InGa₂AlAs₄ (space group R3m)
functional: PET-OMAD-S (machine-learned potential)
volume: 24.1 Å³ per atom

MgCuZn2O4 (space group Cm)
functional: PBE
mean distance from the Cu site to its 4 nearest neighbours: 2.003 Å

PdCoOS (space group R3m), +2.4% strain applied along the [0001] axis
functional: PBE
remark: doubtful
density of states within about 0.2 eV of the Fermi level: 0.452 states/eV per atom

K4CuAlF8 (space group C2/m), -3% biaxial strain in the (001) plane, other dimensions held
functional: PBEsol
calculated band gap: 1.25 eV

TaNbCN (space group Pmm2)
functional: PBE
volume: 11.3 Å³ per atom

Co₃Rh (space group P6̄m2)
functional: r²SCAN
density of states within about 0.2 eV of the Fermi level: 0.761 states/eV per atom
mean Fermi velocity: 3.910 10⁵ m/s
spin polarisation near the Fermi level: -58.71 %
largest spin moment on one atom: 2.020 μB

face-centered cubic Cu
functional: SevenNet-l3i5 (machine-learned potential)
longitudinal speed of sound in a polycrystal: 4.833 km/s
transverse speed of sound in a polycrystal: 2.121 km/s
elastic Debye temperature: 313.2 K
measured: longitudinal speed of sound 4.7 km/s (polycrystal, 293 K), transverse speed of sound 2.33 km/s (293 K, ultrasonic), Debye temperature 345 K (approximate)

CoCl2, sheet
functional: LDA
calculated band gap: 0.00 eV

Cu₃Sb₂P₄ (space group P4̄3m)
functional: PBE
remark: doubtful: it includes the strain energy of another functional's geometry
formation energy: 0.47 eV per atom

InTe (space group C2/m), on the lattice of InSe
functional: PBE+D3(BJ)
remark: without LO-TO splitting
highest zone-center phonon frequency: 217 cm⁻¹

Na6ZnGa2 (space group C2/m)
functional: PBE
formation energy: -0.02 eV per atom

GaIn₅N₆ (space group P3m1), +3% (112̄0) biaxial strain
functional: PBE
calculated band gap: 0.00 eV

CdMgSTe (space group R3m), +1% (101̄0) biaxial strain
functional: PBE
lattice constant a: 4.330 Å
lattice constant c: 21.78 Å
density: 4.135 g/cm³
mean distance to the nearest neighbour: 2.632 Å
shortest distance from S to its first shell of neighbours: 2.574 Å
longest distance from S to its first shell of neighbours: 2.591 Å

alpha-CsPbI₃
functional: PBE
bulk modulus: 15 GPa
measured: CsPbI3 (Pnma): bulk modulus 14 GPa (powder, synchrotron XRD in a diamond anvil cell)

CrAl₂N₃ (space group Pmmn)
functional: revPBE
remark: not the ground state
largest spin moment on one atom: 2.335 μB

NiAs-type MnAs
functional: PBEsol
density of states within about 0.2 eV of the Fermi level: 0.692 states/eV per atom
mean Fermi velocity: 3.375 10⁵ m/s
spin polarisation near the Fermi level: -18.87 %
largest spin moment on one atom: 2.901 μB
measured: ordered moment 3.5 μB (NiAs type, powder, for Mn, 130 K, magnetic form factor extrapolated to zero scattering vector, neutron diffraction)